compound & symmetry & system & measured & theory & result \\
\hline
KNaO & F-43m & - & - & HSE06@PBE & theoretical band-gap energy 3.10 eV \\
VSnS4 & P-3m1 & on the lattice of VSnSe4 & - & LDA & density of states within about 0.4 eV of the Fermi energy 0.512 states/eV per atom; spin polarization near the Fermi level 83.26 %; largest local spin magnetic moment μ$_{spin}$ 1.525 μB \\
titanium(III) nitride (TiN) & - & - & volume = 9.51 Å³/atom (diffraction) & r²SCAN & cell volume per atom 9.5 Å³ per atom \\
germanium carbide (GeC) & P6$_{3}$/mmc & at 1 GPa & - & rev-vdW-DF2 & lowest zone-centre optic mode frequency (negative when imaginary) -26.57 cm^-1 \\
breithauptite (nickel monoantimonide) & P6$_{3}$/mmc & - & formation enthalpy = -65.3 kJ/mol & PBE & ΔE$_{f}$ -0.27 eV atom⁻¹ \\
GeSiCSn & P3m1 & - & - & r²SCAN & ΔE$_{f}$ 0.50 eV atom⁻¹ \\
Ti$_{2}$SiGeO$_{8}$ & Imm2 & -1% biaxial strain in the (001) plane & - & PET-OMat-S (machine-learned potential) & strain-induced change in total energy 2.029 meV/atom; mean in-plane stress (negative in compression) -3.425 GPa \\
ZrCo$_{3}$Si$_{4}$ & Pmm2 & on the lattice of ZrTi3Si4 & - & PBE & total magnetic moment per atom 0.21 μB/atom \\
GeSb2SeTe3 & Imm2 & - & - & PBEsol & ΔE$_{f}$ -0.04 eV atom⁻¹ \\
hcp Ag & P63/mmc & +1% uniaxial strain along [0001], other dimensions held & - & LDA & lowest zone-centre optic mode frequency (negative when imaginary) 71.04 cm^-1 \\
ordered Na$_{0.5}$Li$_{2.5}$Bi & P3m1 & - & - & LDA & cell volume per atom 21.4 Å³ per atom \\
PtPdGeSi & Pmc2$_{1}$ & +1.6% uniaxial strain along [001] & - & PBEsol & density of states within about 0.2 eV of the Fermi energy 0.244 states/eV per atom; strain-induced change in total energy 1.980 meV/atom; uniaxial stress (+ tensile, − compressive) 2.589 GPa \\